Calculated properties

PBEsol gives a neutral Ba vacancy in Ba2ZrTiO6 (space group Fm-3m) (30-atom cell) a total spin moment ms of the cell of 1.931 μ_B and a maximum atom-resolved spin moment of 0.131 μ_B. PBE gives zinc germanium nitride (space group R3m) a ΔHf of 0.02 eV per atom. PBEsol predicts that the (110) surface of zinc-blende AlP (space group F-43m) (9.7 Å film) has an average nearest-neighbor distance ⟨dNN⟩ of 2.343 Å, a z_max − z_min of the slab's atomic positions of 8.098 Å and a separation of the closest pair of atoms of 2.319 Å. PBEsol predicts that a film with its surfaces parallel to the (001) planes of VNi2 (≈8-Å-thick layer) has a DOS near EF (about ±0.2 eV) of 1.411 states/eV per atom. LDA predicts that cinnabar-type mercuric telluride (remark: doubtful: it includes the strain energy of another functional's geometry) has a ΔHf of -0.05 eV per atom. Experimentally, HgTe (F-43m) has a formation enthalpy of -33.9 kJ/mol, or -0.176 eV/atom (298 K). PBEsol gives a (0 1 0) slab of MoGeSi (space group Cmmm) (t_film = 12.1 Å) a work function φ of 4.39 eV. r²SCAN predicts that Cd substituting for Ga (site 3 of 3) in Ga3Al4P7 (space group R3m) (1 in 9) has a substitution energy of 1.71 eV. r2SCAN+D3(BJ) predicts that a sheet of TaSnS4 (space group P2/m) (1 layer) (remark: doubtful) has a work function φ of 5.51 eV. PBE predicts that the (110) surface of diamond cubic Si (space group Fd-3m) (9.7 Å film, hydrogen-capped) has a surface energy referenced to the bulk and molecular H2 of 0.139 J/m^2. PBE predicts that the F_O defect in Föppl-structure lithium peroxide (substitution level 1/16) (remark: doubtful) has a substitution energy of -1.87 eV. WC gives a (11-20) slab of TaVC (space group P3m1) (t_film = 7.5 Å) a DOS near EF (about ±0.2 eV) of 0.759 states/eV per atom. r²SCAN gives the In_Zr defect in Sn2ZrTiO6 (space group R3m) (substitution level 1/4) (remark: doubtful: it includes the strain energy of another functional's geometry) a substitution energy of 6.59 eV. revPBE predicts that TaNbN2 (space group P-6) has a DOS near EF (about ±0.4 eV) of 0.116 states/eV per atom. LDA predicts that a (10-10) slab of niobium gallium carbide (space group P63/mmc) (t_film = 13.4 Å) has an average nearest-neighbor distance ⟨dNN⟩ of 2.279 Å, a z_max − z_min of the slab's atomic positions of 12.11 Å and a separation of the closest pair of atoms of 2.085 Å. PBE+D3(BJ) gives a free-standing 2D crystal of Cd2AsI (space group P3m1) (number of layers: 1) a cleavage energy Ecl of 0.28 J/m^2. PBE predicts that a (11-20) slab of GaAlAsSb (space group R3m) (t_film = 6.3 Å) has an average nearest-neighbor distance ⟨dNN⟩ of 2.530 Å, a z_max − z_min of the slab's atomic positions of 4.952 Å and a separation of the closest pair of atoms of 2.463 Å. PBE predicts that a (11-20) slab of NbMoN2 (space group P63/mmc) (t_film = 7.2 Å) has a γ_surf of 2.50 J/m^2. PBEsol predicts that the neutral V_Al defect (site 1 of 3) in InAlN2 (space group P3m1) (periodic cell with 36 atoms) has an average nearest-neighbor outward relaxation at the defect site of 0.420 Å and a maximum host-atom displacement of 0.482 Å. PBEsol predicts that CaAlAs (space group P3m1) has a ΔHf of -0.61 eV per atom. PBEsol predicts that hcp copper (space group P63/mmc) has an a of 2.523 Å, a unit-cell edge length c of 4.121 Å, a D_calc of 9.286 g/cm³, an average nearest-neighbor distance ⟨dNN⟩ of 2.523 Å and a separation of the closest pair of atoms of 2.523 Å. In experiments on Cu (Fm-3m), the density is 8960 kg/m³ (at STP). PBE gives a (0 0 1) slab of PtPdSe4 (space group P21/c) (t_film = 11.8 Å) an electron affinity χ of 4.42 eV. HSEsol gives the Mn_Al defect (site 1 of 2) in GaAlN2 (space group P3m1) (substitution level 1/8) a calculated width of the largest electronic gap close to EF of 1.620 eV, a calculated energy of the lowest unoccupied state relative to the highest occupied state of 0.997 eV and a maximum atom-resolved spin moment of 3.722 μ_B. r²SCAN predicts that the neutral V_C defect in Hf2ZrCN2 (space group P-3m1) (24-atom host supercell, chemical potentials taken from the elemental phases) has an E_form of 2.44 eV. PBEsol predicts that a (1 1 0) slab of zinc(II) selenide (t_film = 6.0 Å) has an electron affinity χ of 3.75 eV. Measurements on it find an electron affinity of 4.12 eV ((110) face, photoemission ionisation energy minus band gap).